NaAgI2 (space group P4/nmm) by r2SCAN -> V/N 31.0 Å³ per atom
TaTe₂ (space group #11) by r2SCAN+rVV10 -> V/N 27.0 Å³ per atom; vs expt.: TaTe2 (C2/m): volume 26.32 Å³/atom (diffraction)
Ti₂TaTc₂ (space group #107) by r2SCAN+rVV10 -> V/N 15.4 Å³ per atom
SrFeNiAs2 (space group I-4m2) by r2SCAN -> V/N 19.0 Å³ per atom
Ba₂NiF₆ (space group #139) by r2SCAN+U -> V/N 14.9 Å³ per atom
P₂S₂I₄ (space group #12) by optB86b-vdW -> V/N 33.9 Å³ per atom
CsNaHfF₆ (space group #38) by HSE06 -> V/N 18.6 Å³ per atom
RbIn₃Te₄ (space group #124) by r2SCAN+rVV10 -> V/N 33.9 Å³ per atom
As₂O₅ (space group #199) by HSE06 -> V/N 21.8 Å³ per atom; vs expt.: As2O5 (P212121): volume 12.07 Å³/atom (diffraction)
In(OH)2F·H2O (space group P-1) by r2SCAN+rVV10 -> V/N 9.5 Å³ per atom
Tl₄MoO₅ (space group #146) by r2SCAN -> V/N 26.0 Å³ per atom
CaLuScO₄ (space group #26) by r2SCAN -> V/N 12.5 Å³ per atom
K₂CuCrF₆ (space group #225) by r2SCAN -> V/N 13.6 Å³ per atom
Cs₃RbPdI₂ (space group #166) by PBE -> V/N 65.1 Å³ per atom
chalcopyrite CdSnP2 (space group I-42d) by r2SCAN+rVV10 -> V/N 25.2 Å³ per atom
InOCl (space group #59) by vdW-DF3-opt2 -> V/N 19.6 Å³ per atom
K2(HF)3(HF2)F·H2O (space group C2/m) by r2SCAN+rVV10 -> V/N 11.9 Å³ per atom
PbHgF₆ (space group #148) by r2SCAN -> V/N 16.0 Å³ per atom
La₂IrSi (space group #36) by r2SCAN -> V/N 24.8 Å³ per atom
Ag₂PtCl₆ (space group #225) by r2SCAN+rVV10 -> V/N 22.3 Å³ per atom
ScHf₃Te₂ (space group #12) by r2SCAN+rVV10 -> V/N 24.5 Å³ per atom
Mn6P2Se3 (space group R3m) by r2SCAN+rVV10 -> V/N 18.0 Å³ per atom
InSb₂Se₄Br (space group #12) by r2SCAN+rVV10 -> V/N 27.7 Å³ per atom; vs expt.: volume 27.35 Å³/atom (293 K, diffraction)
Mn2O3 (space group C2/c) by r2SCAN+U+rVV10 -> V/N 10.3 Å³ per atom; vs expt.: Mn2O3 (Ia-3): volume 10.43 Å³/atom (diffraction)